{"compound": "Pt3Ag", "space_group": "P-6m2, no. 187", "system": "Au-on-Ag substitution (Au_Ag), 1 in 9", "method": "GGA-PBEsol", "substitution energy E_sub [eV]": 0.06}
{"compound": "Y4Al2O", "space_group": "I4/mmm, no. 139", "method": "MACE-MPA-0 (machine-learned potential)", "C44 [GPa]": 15.70, "νH": 0.300, "longitudinal wave velocity of the polycrystalline aggregate [km s⁻¹]": 4.944, "transverse wave speed cT in a polycrystalline solid [km s⁻¹]": 2.644, "Debye temperature from elastic wave velocities [K]": 303.9}
{"compound": "4H-germanium carbide", "system": "neutral Ge-on-C antisite defect (Ge_C) (site 1 of 2), 32-atom cell", "method": "r²SCAN", "mean outward displacement of first-shell atoms from the defect site [angstrom]": 0.209, "maximum host-atom displacement [angstrom]": 0.283}
{"compound": "SrWGaO5", "space_group": "C2/c, no. 15", "method": "HSE", "remark": "doubtful: it includes the strain energy of another functional's geometry", "ΔEf [eV/atom]": -2.29}
{"compound": "ZrNb2Si2C5", "space_group": "P3m1", "system": "P substituting for Si (site 2 of 2), 1 in 8", "method": "optB86b-vdW", "density of states within about 0.4 eV of the Fermi energy [states/eV per atom]": 0.318}
{"compound": "ordered LaGa0.5Al2.5", "space_group": "Amm2, no. 38", "method": "r²SCAN", "cell volume per atom [Å3/atom]": 22.3}
{"compound": "RuCu", "space_group": "P-6m2, no. 187", "method": "SOGGA", "density of states within about 0.2 eV of the Fermi energy [states/eV per atom]": 1.241, "mean Fermi velocity ⟨vF⟩ [10⁵ m/s]": 3.627}
{"compound": "Au3Sn2Sb2", "space_group": "C2/m, no. 12", "system": "Pd-on-Au substitution (Pd_Au) (7-fold site), 1 in 12", "method": "r²SCAN", "lattice parameter a [angstrom]": 12.85, "b [angstrom]": 4.393, "lattice parameter c [angstrom]": 7.158, "avg. dopant–NN distance (7 neighbors) [angstrom]": 2.763, "volume change per atom [%]": -0.933}
{"compound": "ordered Bi2S1.5Se1.5(010) slab", "space_group": "Pmc2_1, no. 26", "system": "11.5 Å film", "method": "HSE", "calculated energy gap [eV]": 2.05}
{"compound": "SrO", "space_group": "P63/mmc", "system": "(10-11) surface, 6.0 Å film", "method": "HSE", "specific surface energy [J m⁻²]": 0.97}
{"compound": "Pt3In4", "space_group": "R-3m, no. 166", "method": "rVV10", "density of states within about 0.4 eV of the Fermi energy [states/eV per atom]": 0.424}
{"compound": "BaAg2GeSe3S", "space_group": "Cm, no. 8", "method": "revTPSS", "remark": "doubtful: it includes the strain energy of another functional's geometry", "E_mix (ref. BaAg2GeS4 and BaAg2GeSe4, both I-42m) [meV/atom]": 3.908}
{"compound": "MgPd2Au5", "space_group": "Pbam, no. 55", "method": "r2SCAN+D3(BJ)", "density of states within about 0.4 eV of the Fermi energy [states/eV per atom]": 0.254}
{"compound": "In2Al2P3As(11-20) slab", "space_group": "P3m1, no. 156", "system": "4.0 Å film", "method": "CHGNet 0.3.0 (machine-learned potential)", "specific surface energy [J m⁻²]": 0.32}
{"compound": "Li4GeO4 (lithium orthogermanate)", "space_group": "Cmcm, no. 63", "method": "DFT-LDA", "remark": "doubtful: it includes the strain energy of another functional's geometry", "ΔEf [eV/atom]": -2.21}
{"compound": "RuPS", "space_group": "P2_1/c, no. 14", "system": "Se-on-S substitution (Se_S), 1 in 12", "method": "GGA-PBEsol", "substitution energy E_sub [eV]": 0.64}
{"compound": "Ti2V11", "space_group": "R-3m", "system": "neutral V vacancy (6-fold site), 52-atom cell, V-rich", "method": "r2SCAN+rVV10", "E_form [eV]": 0.78}
{"compound": "kesterite copper zinc germanium sulfide", "space_group": "I-4, no. 82", "system": "Sc-on-Zn substitution (Sc_Zn), 1 in 5", "measured": "undoped Cu2ZnGeS4 (I-4): band gap 2.07 eV (300 K, optical transmission)", "method": "r²SCAN", "calculated largest eigenvalue gap in the neighborhood of the Fermi level [eV]": 0.918, "calculated occupied-unoccupied gap [eV]": 0.000}
{"compound": "BaSrTl4O4", "space_group": "P2/m", "method": "rev-vdW-DF2", "remark": "doubtful: it relaxed to a cell whose proportions differ from the given one's by over 8%", "bulk elastic modulus [GPa]": 35}
{"compound": "NaCl-type scandium arsenide(001) slab", "system": "10.8 Å film", "method": "DFT-LDA", "work function φ [eV]": 4.56}
{"compound": "Ti2Pd2InBi", "space_group": "I-42d", "method": "r²SCAN", "cell volume per atom [Å3/atom]": 20.4}
{"compound": "SnPtGe(110) slab", "space_group": "F-43m, no. 216", "system": "8.8 Å film", "method": "r²SCAN", "specific surface energy [J m⁻²]": 0.67}
{"compound": "Sr2PbO4-type cadmium stannate", "system": "Ru-on-Cd substitution (Ru_Cd), 1 in 8", "method": "r2SCAN+D3(BJ)-ATM", "calculated largest eigenvalue gap in the neighborhood of the Fermi level [eV]": 1.258, "calculated occupied-unoccupied gap [eV]": 0.000}
{"compound": "V4NiGa(100) slab", "space_group": "Cmmm, no. 65", "system": "5.9 Å film", "method": "HISS", "work function φ [eV]": 4.39}
{"compound": "β-indium monoselenide", "measured": "band gap 1.34 eV (single crystal, 17 K, optical absorption edge)", "method": "CAM-B3LYP", "calculated largest eigenvalue gap in the neighborhood of the Fermi level [eV]": 3.416, "calculated occupied-unoccupied gap [eV]": 3.416}
{"compound": "FePt2Ni6", "space_group": "C2/m, no. 12", "method": "GGA-PBEsol", "bulk elastic modulus [GPa]": 236}
{"compound": "Cs2NaAsBr6", "space_group": "Fm-3m, no. 225", "system": "neutral interstitial Cu atom (Cu_i), 30-atom cell", "method": "GGA-PBEsol", "total spin moment per cell [μB]": 1, "maximum local spin moment [μB]": 0.242}
{"compound": "HfZr2NbN4(110) slab", "space_group": "P4/mmm, no. 123", "system": "9.0 Å film", "method": "HSE", "density of states within about 0.2 eV of the Fermi energy [states/eV per atom]": 0.251}
{"compound": "MoPt2Si2Ge", "system": "(010) thin film, about 9 Å thick (on the ordered crystal's own axes), with Sn for the outermost Si", "method": "MS-PBEl", "density of states within about 0.2 eV of the Fermi energy [states/eV per atom]": 0.844}
{"compound": "CoRhCu2Al4", "space_group": "Cmm2, no. 35", "method": "GGA-PBEsol", "density of states within about 0.4 eV of the Fermi energy [states/eV per atom]": 0.140, "E_mix (ref. RhCuAl2 and CoCuAl2, both Cmme) [meV/atom]": 8.701}
{"compound": "La6C2N", "space_group": "C2/m", "system": "(010) surface, 5.5 Å film", "method": "HSE", "calculated energy gap [eV]": 0.00}
{"compound": "CaPdAlSi2(100) slab", "space_group": "I-4m2, no. 119", "system": "4.1 Å film", "method": "GGA-PBEsol", "work function φ [eV]": 3.95}